MgSc2Pd3 (P4/mmm) was studied in r²SCAN+SOC, where its cell volume per atom equals 17.2 Å^3/atom.
H1 In1 S1 (P-6m2, hexagonal) was studied in DFT-LDA, where its cell volume per atom equals 14.0 Å^3/atom.
Within DFT (PBEsol), TiSe (titanium(II) selenide) (P-6m2, hexagonal) is found to have a cell volume per atom of 16.5 Å^3/atom. Experiment gives TiSe (P63/mmc) a volume of 17.06 Å³/atom (diffraction).
Ge1 S6 Se2 Sn3 (P3m1, trigonal) was studied in r²SCAN+rVV10, where its cell volume per atom equals 23.1 Å^3/atom.
MgTiN2 (R-3m) (at 1.5 GPa) was studied in DFT-LDA, where its cell volume per atom equals 9.4 Å^3/atom.
Within DFT-LDA, TaB4 (tantalum tetraboride) (P63/mmc, hexagonal) is found to have a cell volume per atom of 8.5 Å^3/atom.
Al2 P1 Sb1 (I-42d, tetragonal) was studied in PET-MAD-S 1.6 (machine-learned potential), where its cell volume per atom equals 24.6 Å^3/atom.
Within optB88-vdW, InGaZnO4 (indium gallium zinc oxide) (R3m, rhombohedral) (-3% [11-20] uniaxial strain) is found to have a cell volume per atom of 12.1 Å^3/atom.
B1 cadmium monoxide (-2.4% [001] uniaxial strain) was studied in r²SCAN+D3(BJ), where its cell volume per atom equals 12.8 Å^3/atom. Measurements on unstrained CdO (Fm-3m) find a volume of 12.94 Å³/atom (diffraction).
Within DFT (PBEsol), Al5 As1 N2 P2 (R3m, rhombohedral) is found to have a cell volume per atom of 16.5 Å^3/atom.
Within rVV10, Cu4 In1 Mg1 (F-43m, cubic) is found to have a cell volume per atom of 15.0 Å^3/atom.
Within r2SCAN meta-GGA, Ag1 Cs1 Se1 (P4/nmm, tetragonal) is found to have a cell volume per atom of 30.9 Å^3/atom.